According to GGA-PBEsol, TaVH [Cm] (-3% biaxial strain in the (001) plane) has a lattice parameter a of 4.460 Å, a lattice parameter b of 3.121 Å, a c-axis length of 4.665 Å, a volumetric mass density of 11.91 g/cm3, a mean nearest-neighbour distance of 1.812 Å and a minimum first-shell coordination distance d$_{min}$ of H of 1.758 Å.
At the GGA-PBEsol level, HfWO4 [Pc] (at 7.5 GPa) shows a lattice parameter a of 4.948 Å, a lattice parameter b of 4.972 Å, a c-axis length of 5.237 Å, a volumetric mass density of 11.25 g/cm3, a mean nearest-neighbour distance of 2.022 Å and a W-site bond length averaged over the 7 nearest neighbours of 2.055 Å.
At the r2SCAN meta-GGA level, ZrSiO$_4$ [P$\bar{4}$2$_1$m] (pressurized to 2.5 GPa) shows a lattice parameter a of 4.484 Å, a c-axis length of 6.018 Å, a volumetric mass density of 5.031 g/cm3, a mean nearest-neighbour distance of 1.828 Å and a Zr-site bond length averaged over the 6 nearest neighbours of 2.077 Å. Measurements on ZrSiO4 (zircon, I41/amd) at ambient pressure find a density of 4.6 g/cm³ (298 K).
According to GGA-PBEsol, the Mg-Cd-Ga compound MgCdGa [I$\bar{4}$m2] (remark: doubtful) has a lattice parameter a of 4.823 Å, a c-axis length of 5.871 Å and a Ga-site bond length averaged over the 6 nearest neighbours of 2.860 Å.
According to GGA-PBE, the rhodium iridium oxide RhIrO$_4$ [Cmmm] (+2% biaxial strain parallel to (100)) has a lattice parameter a of 6.330 Å, a lattice parameter b of 6.574 Å, a c-axis length of 3.215 Å, a volumetric mass density of 8.916 g/cm3, a mean nearest-neighbour distance of 1.985 Å and a minimum first-shell coordination distance d$_{min}$ of Ir of 1.943 Å.
At the GGA-PBEsol level, the hafnium nitride Hf$_2$N [P4$_2$/mnm] (+1.2% biaxial strain parallel to (110)) shows a lattice parameter a of 5.302 Å, a c-axis length of 3.259 Å, a volumetric mass density of 13.45 g/cm3, a mean nearest-neighbour distance of 2.215 Å, a minimum first-shell coordination distance d$_{min}$ of N of 2.198 Å and a maximum distance from N to its first-shell neighbors of 2.249 Å.
According to rev-vdW-DF2, Pb4SiC3 [P3m1] (at 2 GPa) has a lattice parameter a of 3.679 Å, a c-axis length of 13.84 Å, a volumetric mass density of 9.135 g/cm3, a mean nearest-neighbour distance of 2.265 Å, a minimum first-shell coordination distance d$_{min}$ of C of 1.752 Å and a maximum distance from C to its first-shell neighbors of 2.602 Å.
At the GGA-PBEsol level, the Rh-Co compound RhCo [R$\bar{3}$m] (pressurized to 12 GPa) shows a lattice parameter a of 2.575 Å, a c-axis length of 12.28 Å, a volumetric mass density of 11.44 g/cm3, a mean nearest-neighbour distance of 2.529 Å, a minimum first-shell coordination distance d$_{min}$ of Rh of 2.529 Å and a maximum distance from Rh to its first-shell neighbors of 2.575 Å.
At the GGA-PBEsol level, TaNb5As2P4 [Imm2] (-0.5% uniaxial strain along [001]) shows a lattice parameter a of 3.343 Å, a lattice parameter b of 3.376 Å, a c-axis length of 34.07 Å, a volumetric mass density of 7.940 g/cm3, a mean nearest-neighbour distance of 2.528 Å and a minimum first-shell coordination distance d$_{min}$ of Ta of 2.520 Å.
According to PBE+D3(BJ), ordered RuBr$_{1.5}$I$_{1.5}$ [Amm2] has a lattice parameter a of 5.974 Å, a lattice parameter b of 11.50 Å, a c-axis length of 6.684 Å, a volumetric mass density of 5.948 g/cm3, a mean nearest-neighbour distance of 2.583 Å and a minimum first-shell coordination distance d$_{min}$ of Br of 2.537 Å.
According to PBE+U, FeNiSiO$_4$ [Pnma] has a lattice parameter a of 10.52 Å, a lattice parameter b of 6.108 Å and a c-axis length of 4.778 Å.
According to GGA-PBEsol, Ga$_2$Al$_4$PAs$_5$ [P3m1] has a lattice parameter a of 3.978 Å, a c-axis length of 19.64 Å, a volumetric mass density of 4.029 g/cm3 and a mean nearest-neighbour distance of 2.432 Å.
At the r2SCAN meta-GGA level, cubic PbTiO3 [Pm-3m] shows a lattice parameter a of 3.940 Å, a volumetric mass density of 8.230 g/cm3, a mean nearest-neighbour distance of 2.133 Å, a minimum first-shell coordination distance d$_{min}$ of O of 1.970 Å and a maximum distance from O to its first-shell neighbors of 1.970 Å. As measured, PbTiO3 (Pm-3m) has a = 3.97 Å (cubic). As measured, PbTiO3 (P4mm) has a density of 7.9 g/cm³ (single crystal).
At the rev-vdW-DF2 level, SnCdSSe [P$\bar{6}$m2] (pressurized to 4 GPa) shows a lattice parameter a of 3.860 Å, a c-axis length of 14.96 Å, a volumetric mass density of 5.889 g/cm3, a mean nearest-neighbour distance of 2.616 Å and a Cd-site bond length averaged over the 3 nearest neighbours of 2.569 Å.
According to GGA-PBEsol, ZrV3O8 [C2/m] has a lattice parameter a of 9.142 Å, a lattice parameter b of 5.915 Å, a c-axis length of 4.620 Å, a volumetric mass density of 4.946 g/cm3, a mean nearest-neighbour distance of 1.923 Å and a conventional unit cell angle β of 90.80 deg.
At the GGA-PBE level, ordered In$_{0.75}$Al$_{0.25}$N [Pm] (-0.75% [010] uniaxial strain) shows a lattice parameter a of 5.610 Å, a lattice parameter b of 3.418 Å, a c-axis length of 6.028 Å, a volumetric mass density of 6.140 g/cm3, a mean nearest-neighbour distance of 2.036 Å and a minimum first-shell coordination distance d$_{min}$ of In of 2.130 Å.
According to GGA-PBEsol, the strontium calcium fluoride SrCa$_2$F$_6$ [I4/mmm] has a lattice parameter a of 3.910 Å, a c-axis length of 16.69 Å, a volumetric mass density of 3.666 g/cm3, a mean nearest-neighbour distance of 2.382 Å, a minimum first-shell coordination distance d$_{min}$ of Ca of 2.370 Å and a maximum distance from Ca to its first-shell neighbors of 2.374 Å.
According to GGA-PBEsol, the aluminum arsenide AlAs (+0.75% [111] uniaxial strain) has a lattice parameter a of 5.690 Å, a volumetric mass density of 3.675 g/cm3, a mean nearest-neighbour distance of 2.462 Å, a minimum first-shell coordination distance d$_{min}$ of As of 2.462 Å, a maximum distance from As to its first-shell neighbors of 2.470 Å and an average lateral strain of -0.157 %. In the lab, unstrained AlAs (F-43m) shows a = 5.662 Å. In the lab, unstrained AlAs (zincblende, F-43m) shows a density of 3.7 g/cm³ (298 K).
According to DFT-LDA, Ca2BiTaO6 [I4/m] has a lattice parameter a of 5.706 Å, a c-axis length of 8.360 Å, a volumetric mass density of 6.906 g/cm3 and a mean nearest-neighbour distance of 2.094 Å.
At the GGA-PBE level, Ni2SeS [P-6m2] shows a lattice parameter a of 3.570 Å, a c-axis length of 5.240 Å, a volumetric mass density of 6.560 g/cm3, a mean nearest-neighbour distance of 2.428 Å, a minimum first-shell coordination distance d$_{min}$ of S of 2.414 Å and a maximum distance from S to its first-shell neighbors of 2.414 Å.
According to GGA-PBEsol, the ruthenium iron silicide RuFe$_3$Si$_4$ [R3] (-1% biaxial strain parallel to (0001)) has a lattice parameter a of 6.274 Å, a c-axis length of 7.837 Å, a volumetric mass density of 7.104 g/cm3, a mean nearest-neighbour distance of 2.272 Å, a minimum first-shell coordination distance d$_{min}$ of Si of 2.258 Å and a maximum distance from Si to its first-shell neighbors of 2.857 Å.
At the GGA-PBEsol level, Sr2ScNbO6 [P4/mmm] shows a lattice parameter a of 4.027 Å, a c-axis length of 8.095 Å, a volumetric mass density of 5.175 g/cm3 and a mean nearest-neighbour distance of 2.124 Å.
At the GGA-PBEsol level, CoFe [Cmmm] (at 6 GPa) shows a lattice parameter a of 2.764 Å, a lattice parameter b of 3.958 Å, a c-axis length of 3.926 Å, a volumetric mass density of 8.875 g/cm3 and a mean nearest-neighbour distance of 2.401 Å. Experimentally, CoFe (phase not stated) at ambient pressure has a density of 8031 kg/m³.
At the GGA-PBE level, MgAu2Al [P63/mmc] (-2% uniaxial strain along [0001]) shows a lattice parameter a of 4.431 Å, a c-axis length of 8.541 Å, a volumetric mass density of 10.18 g/cm3, a mean nearest-neighbour distance of 2.714 Å, a minimum first-shell coordination distance d$_{min}$ of Au of 2.662 Å and a maximum distance from Au to its first-shell neighbors of 2.950 Å.
According to GGA-PBE, the tantalum niobium selenide TaNbSe$_5$ [Cm] has a lattice parameter a of 10.17 Å, a lattice parameter b of 8.614 Å, a c-axis length of 6.694 Å, a volumetric mass density of 4.979 g/cm3, a mean nearest-neighbour distance of 2.402 Å and a conventional unit cell angle β of 130.5 deg.
At the GGA-PBEsol level, the lithium copper vanadium oxide LiCuVO$_4$ [Imma] (-4.5% biaxial strain parallel to (010)) shows a lattice parameter a of 5.384 Å, a lattice parameter b of 5.939 Å, a c-axis length of 8.318 Å, a volumetric mass density of 4.631 g/cm3, a mean nearest-neighbour distance of 1.790 Å and a minimum first-shell coordination distance d$_{min}$ of O of 1.676 Å. Experiment gives LiCuVO4 (Imma) a = 5.652, b = 5.81, c = 8.75 Å (diffraction, on the paper's own axes).
At the GGA-PBEsol level, the strontium aluminum lead oxide SrAl$_2$PbO$_6$ [P4/mmm] (pressurized to 4 GPa) shows a lattice parameter a of 3.752 Å, a c-axis length of 7.443 Å, a volumetric mass density of 7.048 g/cm3, a mean nearest-neighbour distance of 2.020 Å, a minimum first-shell coordination distance d$_{min}$ of Pb of 2.597 Å and a maximum distance from Pb to its first-shell neighbors of 2.653 Å.
At the PBE+D3(BJ) level, ordered Hf$_{0.5}$Ti$_{0.5}$S$_2$ [P$\bar{3}$m1] (-1.2% [0001] uniaxial strain) shows a lattice parameter a of 3.496 Å, a c-axis length of 11.14 Å, a volumetric mass density of 4.996 g/cm3, a mean nearest-neighbour distance of 2.476 Å, a minimum first-shell coordination distance d$_{min}$ of Ti of 2.438 Å and a maximum distance from Ti to its first-shell neighbors of 2.438 Å.
According to GGA-PBE, CdZnTe2 [R3m] (at 0.5 GPa) has a lattice parameter a of 4.499 Å, a c-axis length of 22.18 Å, a volumetric mass density of 5.547 g/cm3, a mean nearest-neighbour distance of 2.715 Å, a minimum first-shell coordination distance d$_{min}$ of Zn of 2.664 Å and a maximum distance from Zn to its first-shell neighbors of 2.721 Å.
According to GGA-PBEsol, the potassium tantalum oxide KTaO$_3$ [Pm$\bar{3}$m] has a lattice parameter a of 3.985 Å, a volumetric mass density of 7.032 g/cm3, a mean nearest-neighbour distance of 2.158 Å, a minimum first-shell coordination distance d$_{min}$ of K of 2.818 Å and a maximum distance from K to its first-shell neighbors of 2.818 Å. Experiment gives KTaO3 (Pm-3m) a = 3.989 Å (single crystal) and a density of 7.022 g/cm³ (cubic perovskite, calculated from crystal structure).
According to GGA-PBE, the Ag-Cd compound AgCd [Pm$\bar{3}$m] has a lattice parameter a of 3.381 Å, a volumetric mass density of 9.465 g/cm3 and a mean nearest-neighbour distance of 2.928 Å. Experimentally, it has a = 3.33 Å (β', CsCl type, 298 K).
According to GGA-PBE, BaSrTiPbO6 [Pmm2] has a lattice parameter a of 5.778 Å, a lattice parameter b of 5.807 Å, a c-axis length of 4.380 Å, a volumetric mass density of 6.509 g/cm3 and a mean nearest-neighbour distance of 2.115 Å.